First-principles data

* PtAu (110) surface in P4/mmm, 8.0 Å film: PBE calculated Eg 0.0 eV [measured: bulk Au0.5Pt0.5 (alloy): band gap = 0 eV (metallic, no gap)]
* BaSrTi2O6 in P4mm, Ni substituting for Ti (site 1 of 2), 1 in 8: PBEsol unit-cell edge length a 3.919 Å, unit cell dimension c 7.888 Å, mean dopant-site bond length (CN = 6) 1.921 Å, lattice volume change on a per-atom basis -1.548 %
* CoNiGeSi (010) surface in Pmc21, 11.8 Å film: r2SCAN electron work function 4.3 eV
* chalcopyrite CuInSe2, Sn_In, 1 in 8: PBE+D3 (remark: doubtful: it includes the strain energy of another functional's geometry) substitution energy E_sub 1.1 eV
* In3Ga2As5 in Cm: PBE (remark: doubtful) Debye temperature from elastic constants 261.4 K
* rock-salt HfN in Fm-3m: LDA density of states within about 0.2 eV of the Fermi energy 0.295 states/eV per atom, mean magnitude of the group velocity on the Fermi surface 11.16 10⁵ m/s
* In2SeS in R3m, sheet, 2 layers: LDA (remark: doubtful) electron affinity (EA) 4.9 eV
* hexagonal La2O3 in P-3m1, (0001) surface, 12.4 Å film: PBE ionization potential 5.6 eV
* Ta2VN3 (10-11) surface in P-62m, 7.2 Å film: PBE electron work function 3.9 eV
* CrCl3, Mg_Cr in a sheet, 1 in 8: revPBE total magnetic moment per cell 20 Bohr magnetons, largest atomic spin magnetic moment 2.844 Bohr magnetons
* GeBi2S2Te2 in R3m: LDA arithmetic mean of the Voigt and Reuss shear moduli 29.18 GPa, E_Hill 72.24 GPa, elastic stiffness c11 100.1 GPa, elastic stiffness c12 28.16 GPa, elastic stiffness c13 30.09 GPa, elastic stiffness c33 53.74 GPa
* strontiofluorite (SrF2), (111) facet, 6.7 Å film: HSEsol calculated Eg 8.2 eV
* Ga4TeSeS2 in Cm, sheet, 1 layer: HSE06@PBE (remark: doubtful) electron affinity (EA) 3.8 eV
* HfNbSeSTe2, Cl_Se in a sheet, 1 in 6: PBEsol density of states within about 0.4 eV of the Fermi energy 0.401 states/eV per atom
* Co in Fm-3m, (111) surface, 12.2 Å film: LDA density of states within about 0.2 eV of the Fermi energy 1.043 states/eV per atom, spin polarization near the Fermi level -68.02 %, largest atomic spin magnetic moment 1.730 Bohr magnetons
* Zn2SSe in P3m1, neutral v_Zn (site 2 of 6), 36-atom cell, from the pure elements: LDA (remark: doubtful: it includes the strain energy of another functional's geometry) formation enthalpy 4.1 eV
* Mg2AsCl (11-20) surface in R3m, 10.9 Å film: HSE06 calculated smallest direct gap 1.445 eV
* rutile GeO2 (001) surface in P42/mnm, 7.3 Å film: PBEsol (remark: doubtful: it includes the strain energy of another functional's geometry) surface energy 2.5 J m⁻²
* Si3C2Ge in P3m1, As_Ge, 1 in 4: PET-OMat-S (machine-learned potential) substitution energy E_sub 1.1 eV
* zinc-blende BP in F-43m, (110) surface, 16.0 Å film: rev-vdW-DF2 electron affinity (EA) 5.3 eV
* MgZnO2 in Cm, neutral v_Zn (site 1 of 4), 32-atom cell: r²SCAN+D3(BJ)-ATM total magnetic moment per cell 2 Bohr magnetons, largest atomic spin magnetic moment 0.495 Bohr magnetons
* 3R-MoSe2 in R3m, sheet, 2 layers: PBE (remark: doubtful) ionization potential 5.2 eV
* α-GeSe in Pnma, sheet, 2 layers: HSE06@PBE ionization potential 5.0 eV [measured: GeSe (orthorhombic layered, Pnma): ionisation energy = 5.48 eV (XPS)]
* Sc2SeTe2 in R-3m, sheet, 1 layer: LDA (remark: doubtful: the gap is so narrow that the bands may be crossed or inverted) calculated Eg 0.1 eV
* AlGa2N3 in Cmc21, O_N (next to 2 Al and 2 Ga), 16.7% O: HSEsol calculated maximum bandgap in the neighbourhood of the Fermi energy 2.618 eV, calculated gap between the highest occupied and lowest unoccupied levels 0.000 eV [measured: AlGa2N3 (alloy, P63mc): band gap = 4.09 eV (film, photoluminescence peak)]
* YAlSi (110) surface in Cmcm, 14.8 Å film: WC calculated Eg 0.0 eV
* In5Ga2AlSb8 in Amm2, neutral Li_i, 32-atom cell, from the pure elements: PBEsol+D3(BJ) (remark: doubtful: it includes the strain energy of another functional's geometry) formation enthalpy -0.5 eV
* 2H-NbS2 in P63/mmc, neutral B interstitial, 24-atom cell: rSCAN density of states within about 0.4 eV of the Fermi energy 0.446 states/eV per atom
* orthorhombic BaCl2 (010) surface, 9.4 Å film: rVV10 ionization potential 7.0 eV
* RuNiSi2 in P21: MACE-MPA-0 (machine-learned potential) formation energy -0.6 eV atom⁻¹
* anatase HfO2 (001) surface, 7.8 Å film: PBE (remark: doubtful: it includes the strain energy of another functional's geometry) surface energy 1.2 J m⁻²
* GeC in R-3m: PBE unit-cell edge length a 3.261 Å, unit cell dimension c 16.55 Å, density 5.533 g cm⁻³, average nearest-neighbor distance 1.793 Å, mean nearest-neighbour (NN) distance of germanium for a coordination number of 3 2.020 Å